Ta<sub>6</sub>AlGa in Amm2, No. 38, 1 + 1 superlattice by PET-OMAD-S (machine-learned potential) => enthalpy of formation -0.14 eV atom⁻¹
VMoB<sub>3</sub> in C2/m, No. 12, 2 + 2 superlattice by DFT-PBEsol => enthalpy of formation -0.66 eV atom⁻¹
CaLaTeSe in P4mm, No. 99, 4 + 4 superlattice by DFT-HSE06 => enthalpy of formation -1.94 eV atom⁻¹
Ir3Co in I4/mmm by DFT-HSE06 (remark: doubtful) => enthalpy of formation -0.07 eV atom⁻¹
ZrNbMo2Ge2 in Pmn21 by DFT-HSE06 => enthalpy of formation -0.52 eV atom⁻¹
L10 NiPt in P4/mmm, No. 123 by mBEEF => enthalpy of formation -0.18 eV atom⁻¹; vs measured: Pt0.5Ni0.5 (alloy, Fm-3m): formation enthalpy = -9.264 kJ/mol (298 K, solid solution, from solid Pt and Ni)
Ga<sub>2</sub>TeS in P6<sub>3</sub>mc, No. 186 by PET-OMat-S+D3(BJ) (machine-learned potential) => enthalpy of formation -0.45 eV atom⁻¹
ZnHgAs2P2 in R3m, 2 + 2 superlattice by DFT-HSE06 (remark: doubtful: it includes the strain energy of another functional's geometry) => enthalpy of formation 0.17 eV atom⁻¹
β′-NbRu by WC => enthalpy of formation -0.18 eV atom⁻¹
Pb2Mg2Sn2Te3Se3 in Pm, 1 + 1 superlattice by DFT-r2SCAN (remark: doubtful: it includes the strain energy of another functional's geometry) => enthalpy of formation -0.65 eV atom⁻¹
TaNbAl6 in P4/nmm, 2 + 2 superlattice by PET-OMAD-S (machine-learned potential) => enthalpy of formation -0.37 eV atom⁻¹
Ge<sub>2</sub>InGaBi<sub>2</sub>Se<sub>2</sub> in P3m1, No. 156, 1 + 1 superlattice by DFT (LDA) (remark: doubtful: it includes the strain energy of another functional's geometry) => enthalpy of formation -0.14 eV atom⁻¹
sodium metatantalate in R3c, No. 161 by SCAN => enthalpy of formation -2.92 eV atom⁻¹; vs measured: NaTaO3 (orthorhombic perovskite, Pnma): formation enthalpy = -1378 kJ/mol (powder, 298 K, oxide melt solution calorimetry with thermochemical cycle)
ordered Ba₀.₅Ca₀.₅O₂ in Cmmm, (1,1) superlattice by RPA@r²SCAN => enthalpy of formation -2.02 eV atom⁻¹
2H-silver aluminium oxide by PBEsol+D3 => enthalpy of formation -2.19 eV atom⁻¹
Zn<sub>2</sub>SnGeAs<sub>4</sub> in Pc, No. 7, 2 + 2 superlattice by DFT-PBEsol (remark: doubtful: a label or description may not fit the structure that was computed) => enthalpy of formation -0.12 eV atom⁻¹